Computed values

According to r²SCAN, the point defect Pd_Sn in stannite Cu2HgSnSe4 in #121 (sublattice concentration 1/5) has a lattice constant a of 5.800 Å, a c of 11.54 Å, a doped-site bond distance d_avg, averaged over the 4 nearest neighbours of 2.468 Å and a change in cell volume per atom of -1.712 %.

At the r²SCAN level, In12Ga12PN19As4 in P3m1 shows a lattice constant a of 7.010 Å and a c of 17.52 Å.

At the r²SCAN level, Ru substituting for Co (site 4 of 7) in Co7Ni2Cu in P3m1 (14.3% Ru) shows a lattice constant a of 2.514 Å, a c of 20.41 Å, a doped-site bond distance d_avg, averaged over the 12 nearest neighbours of 2.547 Å and a change in cell volume per atom of 4.102 %.

According to r2SCAN+rVV10, the point defect Co_As (3-fold site) in arsenic selenide (As2Se3) in #12 (sublattice concentration 1/12) has a lattice constant a of 13.53 Å, a b of 3.702 Å, a c of 9.589 Å, a doped-site bond distance d_avg, averaged over the 3 nearest neighbours of 2.356 Å and a change in cell volume per atom of -1.183 %.

At the r²SCAN level, the point defect Ir_Ti in ilmenite-type zinc metatitanate (Ir doping level: 25%) shows a lattice constant a of 5.079 Å, a c of 13.98 Å, a doped-site bond distance d_avg, averaged over the 6 nearest neighbours of 2.016 Å and a change in cell volume per atom of 1.086 %.

According to HSE06, rhombohedral barium cyanamide has a lattice constant a of 15.07 Å and a c of 7.431 Å. As measured, it has a = 15.282, c = 7.013 Å (rhombohedral, powder, hexagonal setting, diffraction).

According to HSE06, the point defect B_C in KC in #142 (sublattice concentration 1/16) has a lattice constant a of 7.645 Å, a c of 14.64 Å, an average distance from the dopant atom to the nearest neighboring atom of 1.378 Å and a change in cell volume per atom of 1.108 %.

According to r²SCAN, Cr substituting for Si in Zr2Si in I4/mcm (1 in 8) has a lattice constant a of 6.586 Å, a c of 5.370 Å, a doped-site bond distance d_avg, averaged over the 10 nearest neighbours of 2.773 Å and a change in cell volume per atom of 0.071 %.

According to r²SCAN, the point defect Zr_Cu in dicalcium cuprate (Ca2CuO3) in #71 (Zr doping level: 11.1%) has a lattice constant a of 3.244 Å, a b of 3.823 Å, a c of 12.25 Å, a doped-site bond distance d_avg, averaged over the 4 nearest neighbours of 2.003 Å and a change in cell volume per atom of 2.194 %.

According to r²SCAN, Ba substituting for Sr (next to 1 Au and 2 Pd) in Sr8Pd5Au in I-4 (1 in 16) has a lattice constant a of 9.461 Å, a c of 9.412 Å, a doped-site bond distance d_avg, averaged over the 3 nearest neighbours of 3.131 Å and a change in cell volume per atom of 0.878 %.

At the r²SCAN level, the point defect Ag_Au in Au2In3 in #164 (Ag doping level: 16.7%) shows a lattice constant a of 4.583 Å, a c of 6.387 Å, a doped-site bond distance d_avg, averaged over the 11 nearest neighbours of 3.103 Å and a change in cell volume per atom of -0.032 %.

According to r²SCAN, the point defect Cd_In in LaPdIn4Ga2 in #123 (sublattice concentration 1/16) has a lattice constant a of 4.579 Å, a c of 8.654 Å, a doped-site bond distance d_avg, averaged over the 9 nearest neighbours of 2.994 Å and a change in cell volume per atom of -0.337 %.